First-principles data

We ran SevenNet-l3i5 (machine-learned potential) on Na2TaSbO6 [R-3] and found that its shear modulus (Hill average) is 74.73 GPa, its Young's modulus (Hill average) is 190.6 GPa, its elastic constant C11 is 264.1 GPa, its elastic constant C12 is 78.16 GPa, its elastic constant C13 is 87.08 GPa and its elastic constant C33 is 239.3 GPa.
When tetragonal Hf3MoC2N2 [#99] is calculated with SCAN (remark: doubtful: it includes the strain energy of another functional's geometry), the formation energy is -1.13 eV/atom.
When hexagonal ZrWN2 [#187] is calculated with PBE, the density of states within about 0.2 eV of the Fermi level is 0.221 states/eV per atom and the mean Fermi velocity is 2.847 10⁵ m/s.
We ran PBE on B2 NiMn [Pm-3m] (+2% biaxial strain in the (001) plane, other dimensions held) and found that its calculated band gap is 0.00 eV. Experimentally, unstrained NiMn (L1_0, P4/mmm) has a band gap of 0 eV (a metal, no gap).
We ran r2SCAN on rhombohedral LiSbTe2 [#166] (remark: doubtful: it includes the strain energy of another functional's geometry) and found that its formation energy is -0.49 eV/atom.
When an ultrathin sheet of BiSbSe2Te is calculated with HSE06@PBE, the calculated smallest direct gap is 1.644 eV.
We ran LAK on hexagonal BaAs2 [#191] and found that its density of states within about 0.2 eV of the Fermi level is 0.470 states/eV per atom.
We ran PBE on In3GaSbP3 [R3m] (-1.5% biaxial strain in the (0001) plane) and found that its energy relative to the unstrained cell is 4.433 meV/atom and its mean in-plane stress, positive in tension is -1.779 GPa.
We ran r2SCAN on cubic Ce3Al [#221] and found that its density of states within about 0.2 eV of the Fermi level is 2.648 states/eV per atom and its mean Fermi velocity is 1.449 10⁵ m/s.
We ran SevenNet-0 (machine-learned potential) on orthorhombic SnSi3 [#31] (using the GeSi3 cell parameters) (remark: without LO-TO splitting) and found that its highest zone-center phonon frequency is 494 cm-1.
When orthorhombic HgCrO2 [#62] is calculated with r2SCAN, the net magnetic moment is 0.00 μB/atom.
When cubic Ti4PdPt3Sn4 [#215] (using the Ti4PdPt3Ge4 cell parameters) is calculated with PBE0, the calculated band gap is 1.96 eV.
When rhombohedral Al7PAs6 [#160] (using the Ga7PAs6 cell parameters) is calculated with PBE0+D3(BJ), the calculated smallest direct gap is 3.314 eV.
When orthorhombic GdCoGaAl3 [#51] is calculated with PBE+U, the calculated gap between filled and empty bands at the mesh's k-points, which can be wider than the band gap (0 if under 0.1 eV) is 0.00 eV.
We ran PBE on trigonal MnNbP2 [#164] (at 4.5 GPa) and found that its lattice constant a is 3.276 Å, its lattice constant c is 6.052 Å, its density is 6.191 g/cm³, its mean distance to the nearest neighbour is 2.375 Å, its shortest distance from Mn to its first shell of neighbours is 2.325 Å and its longest distance from Mn to its first shell of neighbours is 2.325 Å.
When cubic K2SnWO6 [#225] is calculated with PET-OMat-S (machine-learned potential), the bulk modulus is 154 GPa.
When orthorhombic Hf2CGe [#44] (using the Hf2CSi cell parameters) is calculated with PBEsol, the density of states within about 0.2 eV of the Fermi level is 0.665 states/eV per atom and the mean Fermi velocity is 3.511 10⁵ m/s.
We ran r2SCAN on cubic Lu3ScS4 [#221] and found that its volume is 18.9 Å³/atom.
When orthorhombic ZrCrNbN3 [#44] is calculated with PBE, the density of states within about 0.2 eV of the Fermi level is 0.501 states/eV per atom, the spin polarisation near the Fermi level is 25.94 % and the largest spin moment on one atom is 2.977 μB.
We ran r2SCAN on monoclinic HfTiSe4 [#11] (P21/m ordering, 25% unlike pairs) (remark: doubtful: it includes the strain energy of another functional's geometry) and found that its energy relative to the P21/m order with 50% unlike pairs is -4.692 meV/atom.
We ran PBE on trigonal RuCo2Si6 [#164] (at 5 GPa) and found that its volume is 13.2 Å³/atom.
When 2H-MoTe2 (biaxially strained by +2% in the (0001) plane) is calculated with rev-vdW-DF2, the lattice constant a is 3.605 Å, the lattice constant c is 13.92 Å, the density is 7.446 g/cm³, the mean distance to the nearest neighbour is 2.745 Å, the shortest distance from Mo to its first shell of neighbours is 2.745 Å and the longest distance from Mo to its first shell of neighbours is 2.745 Å. Experimentally, unstrained MoTe2 (2H, P63/mmc) has a = 3.519, c = 13.964 Å (slightly Te-deficient, MoTe2-x with x 0.01-0.1). Experimentally, unstrained MoTe2 (hexagonal, P63/mmc) has a density of 7.7 g/cm³ (298 K).
We ran PET-OMAD-S (machine-learned potential) on hexagonal Zr3RuN4 [#187] and found that its volume is 11.2 Å³/atom.
We ran PBEsol on rhombohedral Cs4BaBr6 [#167] ([11-20] axis strained uniaxially by +2.4%) and found that its energy relative to the unstrained cell is 1.150 meV/atom and its uniaxial stress, positive in tension is 0.366 GPa.
We ran PBEsol on cubic BaSrTiPbO6 [#216] and found that its mean electron effective mass is 0.37 m_e.
When hexagonal Pb6S5Se [#187] is calculated with r2SCAN, the formation energy is -0.58 eV/atom.
We ran PBE+rVV10L on hexagonal WSSe [#187] and found that its calculated band gap is 0.85 eV. Measurements on WSSe (P3m1) find an optical gap of 1.84 eV (film, 1 layer, photoluminescence band centre).
When In6GaSbAs6 [R3m] (at 1 GPa) is calculated with r2SCAN, the lattice constant a is 4.300 Å, the lattice constant c is 73.67 Å, the density is 5.617 g/cm³, the mean distance to the nearest neighbour is 2.605 Å, the shortest distance from In to its first shell of neighbours is 2.630 Å and the longest distance from In to its first shell of neighbours is 2.820 Å.
We ran r2SCAN on CsCl-type YRh (under uniaxial strain of -2.25% in the [001] direction, other dimensions fixed) and found that its density of states within about 0.2 eV of the Fermi level is 0.461 states/eV per atom.
We ran MACE-MPA-0+D3(BJ) (machine-learned potential) on tetragonal SnCdO2 [#99] and found that its formation energy is -1.16 eV/atom.
We ran LDA on trigonal GaAlNP [#156] ([11-20] axis strained uniaxially by -1.2%) (remark: without LO-TO splitting) and found that its highest zone-center phonon frequency is 672 cm-1.
We ran r2SCAN on B1 BaS and found that its volume is 33.4 Å³/atom. In experiments on BaS (Fm-3m), the volume is 32.58 Å³/atom (diffraction).